DFT results

Task: estimate the r²SCAN result for Cs2 H6 Li1 Mn1 (P$\bar{3}$m1) (remark: the magnetic order is undecided).
Answer: maximum on-site magnetic moment 1.59 Bohr magnetons, saturation magnetisation μ_0M_s 0.00 T and E(lowest non-FM order) − E(FM) 0.0 meV per magnetic atom

Task: estimate the r²SCAN result for Fe2 O4 V1 (R3m).
Answer: maximum on-site magnetic moment 3.58 Bohr magnetons, saturation magnetisation μ_0M_s 0.32 T, absolute DOS spin polarization at E$_F$ 100 % and E(lowest non-FM order) − E(FM) -192 meV per magnetic atom
Experimentally, Fe2 O4 V1 (spinel, Fd-3m) has a saturation moment per atom of 0.103 μB (4.2 K).

Q: What does r²SCAN give for CrVAsO6 (P312)?
A: The maximum on-site magnetic moment is 2.43 Bohr magnetons, the saturation magnetisation μ_0M_s is 0.00 T and the E(lowest non-FM order) − E(FM) is -11.6 meV per magnetic atom.

Task: estimate the r²SCAN result for Fe1 Mn3 Sb1 Sn1 (Pmm2).
Answer: maximum on-site magnetic moment 4.02 Bohr magnetons, saturation magnetisation μ_0M_s 0.00 T, absolute DOS spin polarization at E$_F$ 0.0 % and E(lowest non-FM order) − E(FM) -18 meV per magnetic atom

Q: What does r²SCAN+rVV10 give for As3 Ca2 Mn2 Sb1 (Imm2)?
A: The maximum on-site magnetic moment is 3.85 Bohr magnetons, the saturation magnetisation μ_0M_s is 0.00 T and the E(lowest non-FM order) − E(FM) is -456 meV per magnetic atom.

Q: What does r²SCAN+U give for NiCr2O4 (I41/amd)?
A: The maximum on-site magnetic moment is 2.44 Bohr magnetons and the saturation magnetisation μ_0M_s is 0.16 T.
Measurements on it find a net moment of 0.0429 μB/atom. Measurements on NiCr2O4 (Fddd) find an ordered moment of 1.83 μB (for Ni, 2 K, neutron powder diffraction).

Task: estimate the PBE result for NaCoPO4 (Pc).
Answer: maximum on-site magnetic moment 2.38 Bohr magnetons, saturation magnetisation μ_0M_s 0.00 T and E(lowest non-FM order) − E(FM) -2 meV per magnetic atom

Task: estimate the r²SCAN result for K2 Ni1 Sb2 (Cmmm).
Answer: maximum on-site magnetic moment 0.31 Bohr magnetons, saturation magnetisation μ_0M_s 0.00 T, absolute DOS spin polarization at E$_F$ 0.0 % and E(lowest non-FM order) − E(FM) -10 meV per magnetic atom